compound; symmetry; case; theory; remark; result; experiment
InCl3; C2/m; -; HSE06+D3; -; E_f -1.34 eV per atom; formation enthalpy = -128.4 kcal/mol (298 K)
monoclinic ZrO2; -; -; optB86b-vdW, Reuss's bound, as under hydrostatic pressure; -; B0 143 GPa; bulk modulus = 210 GPa (ZrO2 type, 7-coordinated)
orthorhombic CaCl2; Pnnm; -; MS2; -; mean atomic volume 28.2 Å³/atom; volume = 28.09 Å³/atom (diffraction)
La5Si3; I4/mcm; -; r2SCAN+D4; -; net magnetization 0.11 Bohr magnetons per atom; -
SrMg3SiN4; I4_1/a; -; DFT-HSE06; -; mean atomic volume 12.4 Å³/atom; volume = 12.40 Å³/atom (293 K, diffraction)
KH3Se2O6; Pbcn; on the r2SCAN+rVV10 structure; evGW0; -; calculated direct band gap 7.97 eV; optical gap = 4.9 eV (single crystal, 298 K, approximate value, optical absorption edge)
Cs2CdGe3Se8; P2_12_12_1; -; rev-vdW-DF2; -; mean atomic volume 31.1 Å³/atom; volume = 31.10 Å³/atom (293 K, diffraction)
antifluorite Mg2Sn; Fm-3m; -; DFT-PBE; -; lattice parameter a 6.816 angstrom; a = 6.75 Å (antifluorite)
zinc-blende ZnSe; F-43m; -; r2SCAN-L; without LO-TO splitting; highest-frequency Γ mode without LO–TO splitting 200 cm⁻¹; highest zone-centre phonon = 207 cm⁻¹ (zincblende, Raman scattering)
LiSrBO3; P2_1/c; -; B3LYP; -; E_f -2.92 eV per atom; -
Th3Si2; P4/mbm; -; vdW-DF2; -; net magnetization 0.00 Bohr magnetons per atom; -
β-K2SO4; -; -; revPBE; -; "G_iso 9.34 GPa; polycrystalline Young's modulus E 23.5 GPa; ν (polycrystalline) 0.259; C11 31.2 GPa; C12 12.2 GPa; C13 7.1 GPa"; shear modulus = 17.4 GPa, Young's modulus = 44.1 GPa, Poisson's ratio = 0.27
ZrSeS; P3m1; on the r2SCAN+rVV10 structure; G0W0 from PBE; -; calculated direct band gap 2.24 eV; -
fluorite CdF2; Fm-3m; -; HSEsol; -; calculated direct band gap 5.69 eV; smallest direct gap = 8.7 eV
LaOBr; P4/nmm; -; DFT-HSE06; -; calculated direct band gap 5.43 eV; band gap = 5.35 eV (powder, diffuse reflectance)
anatase TiO2; -; -; HSE06+D3; -; mean atomic volume 11.1 Å³/atom; volume = 11.35 Å³/atom (298 K, diffraction)
hexagonal NbB2; -; -; BLYP; -; mean atomic volume 9.6 Å³/atom; -
delafossite LaCuO2; R-3m; -; r2SCAN+rVV10; the highest polar mode's; ωTO(Γ) 625 cm⁻¹; -
BaSnS2; P2_1/c; -; DFT-r2SCAN; -; "lattice parameter a 6.136 angstrom; unit-cell edge length b 12.378 angstrom; lattice constant c 6.334 angstrom; interaxial angle β 95.93 deg"; a = 6.092, b = 12.162, c = 6.246 Å (monoclinic, P21/c setting, powder XRD, on the paper's own axes)
C54-TiSi2; -; -; B3LYP; -; "G_iso 105 GPa; polycrystalline Young's modulus E 250 GPa; ν (polycrystalline) 0.190; C11 278 GPa; C12 12.0 GPa; C13 108 GPa"; shear modulus = 115 GPa, Young's modulus = 264 GPa (293 K), Poisson's ratio = 0.24
Heusler Pd2ZrAl; -; -; r2SCAN0; -; mean atomic volume 16.4 Å³/atom; -
rutile-type NiF2; -; -; revPBE; -; site-resolved spin magnetic moment of Ni 1.63 Bohr magnetons; ordered moment = 1.96 μB (rutile with small orthorhombic distortion below TN, single crystal, for Ni, 10 K, high-energy nonresonant magnetic x-ray diffraction)
VAu2; Cmcm; -; HSE06+D3; -; site-resolved spin magnetic moment of V 2.31 Bohr magnetons; -
orthorhombic GeS; Pnma; -; LAK; -; calculated direct band gap 1.68 eV; smallest direct gap = 1.6 eV (single crystal, room-temperature absorption)
TiBe12; I4/mmm; -; OFR2; -; "lattice parameter a 7.322 angstrom; lattice constant c 4.161 angstrom"; a = 7.35 Å (Mn12Th type)
corundum-type Mg4Ta2O9; -; -; r2SCAN, corrected for spin-orbit coupling; -; E_f -3.10 eV per atom; -
FeCr2O4; Fd-3m; -; BEEF-vdW, with its ensemble's spread; -; E_f -1.77 eV per atom; formation enthalpy = -341.9 kcal/mol (298 K)
B2 YIr; -; -; MS2; -; net magnetization 0.00 Bohr magnetons per atom; -
B2 PdIn; -; -; PBE+D3; -; mean atomic volume 17.3 Å³/atom; -
KEuSiS4; P2_1; -; PBE0; -; site-resolved spin magnetic moment of Eu 6.13 Bohr magnetons; -
rocksalt PbTe; -; -; r2SCAN0; -; "G_iso 27.7 GPa; polycrystalline Young's modulus E 68.6 GPa; ν (polycrystalline) 0.240; C11 119 GPa; C12 6.4 GPa; C13 6.4 GPa"; shear modulus = 22 GPa (cubic, polycrystal, 293 K), Young's modulus = 56 GPa (cubic, polycrystal, 293 K), Poisson's ratio = 0.28 (300 K, ultrasonic pulse-echo), C11 = 108 GPa (NaCl structure, single crystal, 298 K, ultrasonic), C12 = 7.64 GPa (altaite, 298 K)
antifluorite Na2S; -; -; revTPSS; -; "G_iso 17.9 GPa; polycrystalline Young's modulus E 44.2 GPa; ν (polycrystalline) 0.236; C11 53.5 GPa; C12 15.1 GPa; C13 15.1 GPa"; C11 = 81.4 GPa (antifluorite), C12 = 33.4 GPa (antifluorite)